DFT results

NiIrMnV (space group Pmmm, orthorhombic), -2% uniaxial strain along [100] by r²SCAN+rVV10 (remark: doubtful) → magnetization M 0.6 μB/atom
1T-VS₂, +1.12% shear strain between [11-20] and [0001] by r²SCAN+D3(BJ) → magnetization M 0.3 μB/atom
HfFeIrZn (space group F-43m) by r²SCAN+rVV10 (remark: doubtful: the run may have ended in a false, metastable or unconverged electronic or spin state) → magnetization M 0.5 μB/atom
Sr6AlFeO2 (space group Fm-3m), -0.5% uniaxial strain along [111] by BEEF-vdW → magnetization M 0.1 μB/atom
WRu (space group Pm-3m), on the lattice of TiRu by HSE06 (remark: doubtful) → magnetization M 0.7 μB/atom
TaV2MoO6 (space group R3), at 7.5 GPa by HSE06 (remark: doubtful) → magnetization M 0.3 μB/atom
CrC (space group Fm3̄m, cubic) by SOGGA → magnetization M 0.3 μB/atom
Ga₂Ti₂La (space group I4/mmm, tetragonal), on the lattice of LaSc2Ga2 by LDA → magnetization M 0.1 μB/atom
GaMgNiRu (space group F4̄3m, cubic), on the lattice of RuNiZnGa by HISS → magnetization M 0.0 μB/atom
Fe₃V (space group Pm3̄m, cubic), +0.5% uniaxial strain along [111] by SCAN (remark: doubtful) → magnetization M 1.2 μB/atom
TiGd₃O (space group P4̄m2, tetragonal) by PBEsol (remark: doubtful) → magnetization M 0.0 μB/atom
Al₃GaGd (space group I4mm, tetragonal) by HSE06 → magnetization M 1.4 μB/atom
Ag₅Fe₄ (space group I4/mmm, tetragonal), on the lattice of Fe4Pt5 by PBEsol → magnetization M 1.1 μB/atom
DyCoSi (space group P4/nmm) by MS0 → magnetization M 1.7 μB/atom
Al₃FeTi₂ (space group R3̄m, rhombohedral) by PBEsol → magnetization M 0.2 μB/atom
η-Mn₃N₂, -1.6% uniaxial strain along [001] by LDA → magnetization M 0.0 μB/atom
NiPtCo₂ (space group I4/mmm, tetragonal) by rMS-RPBEl → magnetization M 1.2 μB/atom
L12 PtMn₃ by HSE06 → magnetization M 3.3 μB/atom
Co₄Cr₃Ge₂ (space group P3̄m1, trigonal) by HSE06 (remark: doubtful: the cell isn't fully relaxed) → magnetization M 1.1 μB/atom
Ni3SeO5 (space group R3) by rVV10 → magnetization M 0.2 μB/atom
NiPtCuAl (space group Pmmm), on the lattice of AgPtCuAl by HSE06 → magnetization M 0.2 μB/atom
CdCoNiPb (space group F-43m), on the lattice of CdRhNiPb by r²SCAN-L → magnetization M 0.4 μB/atom
Mn₈CN (space group Fm3̄m, cubic) by PBEsol (remark: doubtful) → magnetization M 0.2 μB/atom
FeAl (space group Cmcm) by vdW-DF-C09 → magnetization M 0.8 μB/atom
AlRuBiLaO₆ (space group R3, rhombohedral), at 12 GPa by r²SCAN → magnetization M 0.1 μB/atom
AuNi₄ (space group R3̄m, rhombohedral), at 2 GPa by PBEsol → magnetization M 0.5 μB/atom
L10 FePt (space group P4/mmm), +1% uniaxial strain along [100] by r²SCAN-L → magnetization M 1.7 μB/atom; vs observed: unstrained FePt (P4/mmm): net moment 1.7 μB/atom
NiCo₂Ta (space group P4/mmm, tetragonal) by r²SCAN+rVV10 → magnetization M 0.2 μB/atom
Mn₃LiS₄F₂ (space group P3̄m1, trigonal), +1% uniaxial strain along [11-20] by rVV10 → magnetization M 1.2 μB/atom
PdPt₂Co (space group P4/mmm, tetragonal) by r²SCAN → magnetization M 0.8 μB/atom
NiFeP (space group P6̄2m, hexagonal) by AM05+SOC → magnetization M 0.4 μB/atom
InRuSr₂O₆ (space group Fm3̄m, cubic) by SCAN+rVV10 (remark: not the ground state) → magnetization M 0.3 μB/atom